Calculated properties

Co2HfSi2 (#139)
functional: rev-vdW-DF2
density of states within about 0.2 eV of the Fermi level: 0.512 states/eV per atom

InB3N4 (#215)
functional: DFT (PBEsol)
volume: 8 Å³ per atom

Au2InSn (#187)
functional: DFT-LDA
energy of formation: -0.2 eV per atom

layered LiCoO2 (#166)
functional: DFT (PBEsol)
lowest optical phonon at the zone centre (negative if imaginary): 247.2 cm⁻¹
mean lattice thermal conductivity at 300 K: 28.98 W/(m K)
lattice thermal conductivity across the c axis at 300 K: 39.71 W/(m K)
lattice thermal conductivity along the c axis at 300 K: 7.513 W/(m K)
mean lattice thermal conductivity at 300 K with a single isotope of each element: 29.49 W/(m K)
measured: thermal conductivity = 4 W/(m K) (polycrystal, 280 K, steady-state)

C15 YIr2 (Fd-3m)
functional: DFT (PBE)
volume: 18 Å³ per atom
measured: volume = 17.58 Å³/atom (diffraction)

calcite-type ZnCO3
functional: DFT (PBEsol)
mean electron mass: 0.67 electron masses

TiIr3 (#139)
functional: DFT (r2SCAN)
resistivity at 300 K: 23 μΩ cm

WC-type TaC (P-6m2)
functional: SCAN
energy of formation: -0.2 eV per atom
measured: TaC (Fm-3m): formation enthalpy = -34.6 kcal/mol (298 K)

SnAs (Fm-3m), on the lattice of SnTe
functional: DFT (PBEsol)
mean distance to the nearest neighbour: 3.139 Å
mean distance from the As site to its 6 nearest neighbours: 3.139 Å

In2AlAs2Sb (I-4m2)
functional: DFT (r2SCAN)
lattice constant a: 4.326 Å
lattice constant c: 18.25 Å
density: 5.137 g/cm³
mean distance to the nearest neighbour: 2.605 Å

rorisite (CaFCl) (P4/nmm), at 4 GPa
functional: PET-OMAD-S+D3(BJ) (machine-learned potential)
mean lattice thermal conductivity at 300 K: 6.837 W/(m K)
lattice thermal conductivity across the c axis at 300 K: 7.725 W/(m K)
lattice thermal conductivity along the c axis at 300 K: 5.059 W/(m K)
mean lattice thermal conductivity at 300 K with a single isotope of each element: 7.014 W/(m K)

BeZnS2 (P3m1), -3% biaxial strain in the (0001) plane
functional: DFT (PBEsol)
bulk modulus: 101 GPa

TaMo2 (#139)
functional: DFT (PBE)
energy of formation: -0.2 eV per atom

GaScN2 (R3m)
functional: DFT (PBEsol)
bulk modulus: 159 GPa

CaAl2Si2-type BaCd2As2
functional: DFT (PBEsol)
shear modulus (Hill average): 28.59 GPa
Young's modulus (Hill average): 72.38 GPa
elastic constant C11: 99.18 GPa
elastic constant C12: 30.95 GPa
elastic constant C13: 29.74 GPa

hcp Mg
functional: vdW-DF-C09
lowest optical phonon at the zone centre (negative if imaginary): 145.1 cm⁻¹